Pt2SeTe3 (space group Pm) was studied in RPBE (remark: doubtful: it includes the strain energy of another functional's geometry), where its E_f equals -0.3 eV/atom.
monoclinic W₄S₅Se₃ (space group Pm) was studied in PET-OMAD-S+D3(BJ) (machine-learned potential), where its V/N equals 17 Å^3/atom.
A nanosheet of zirconium disulphide (ZrS₂) (+1.5% uniaxial strain along the shortest lattice vector, other dimensions fixed) was studied in DFT (LDA), where its electron affinity (EA) equals 5.6 eV.
monoclinic AuCu₅Sn₄Bi₂ (space group Cm) (-2.25% biaxial strain parallel to (001), zero out-of-plane strain) was studied in DFT-r2SCAN, where its electronic density of states near the Fermi level (within about 0.4 eV) equals 0.353 states/eV per atom and its average in-plane stress (tensile positive) equals -4.999 GPa.
Within DFT-r2SCAN, rhombohedral ZrSiC₂ (space group R3m) (+2.25% axial strain along [0001] at fixed cross-section) is found to have a ⟨dNN⟩ of 1.994 Å, a shortest Zr–neighbor distance in the first coordination shell of 2.130 Å and a distance from Zr to its farthest first-shell neighbor of 2.303 Å.
Within DFT-PBEsol, hexagonal TaNbN₂ (space group P6̄m2) (biaxial ε∥ = -3.6%, (0001) plane) is found to have a V/N of 10 Å^3/atom.
La2TiO5 (space group Pnma) (-1% biaxial strain in the (010) plane) was studied in DFT-r2SCAN, where its distance from Ti to its farthest first-shell neighbor equals 2.033 Å and its out-of-plane strain ε⊥ for the (010) orientation equals 0.874 %.
Li2TaNbO6 (space group R-3) (+2% biaxial strain in the (0001) plane) was studied in SevenNet-l3i5 (machine-learned potential), where its strain energy Es equals 6.023 meV/atom and its average in-plane stress (tensile positive) equals 4.266 GPa.
Within PET-MAD-S 1.6 (machine-learned potential), trigonal Rb₄GaVF₁₂ (space group P3̄m1) (+3% axial strain along [0001] at fixed cross-section) is found to have a strain energy Es of 1.043 meV/atom and a uniaxial normal stress (compression negative) of 0.615 GPa.
rhombohedral GaAl₃O₆ (space group R3) (+1.5% biaxial strain parallel to (0001), zero out-of-plane strain) was studied in HSE06@PBE, where its calculated band gap equals 6.6 eV. Experimentally, GaAl3O6 (alloy, R-3c) has a band gap of 7.88 eV (film, XPS energy-loss onset).
Within DFT-PBE, spinel FeCr2S4 (space group Fd-3m) (-0.5% biaxial strain in the (001) plane) (remark: not the ground state) is found to have a net magnetization of 1.4 μB/atom. Experiment gives unstrained FeCr2S4 (normal spinel, Fd-3m) a saturation moment per atom of 0.2686 μB (single crystal, 4.2 K, SQUID magnetometry).
Within DFT-PBEsol, hexagonal manganese monotelluride (MnTe) (space group P6₃/mmc) (uniaxial [112̄0] strain of -1%) (remark: not the ground state) is found to have a largest atomic spin magnetic moment of 3.472 μB, a strain energy Es of 0.419 meV/atom and a uniaxial normal stress (compression negative) of -0.584 GPa. Experiment gives MnTe (P63/mmc) an ordered moment of 4.62 μB (for Mn, at 2 K, by neutron diffraction, on a single crystal).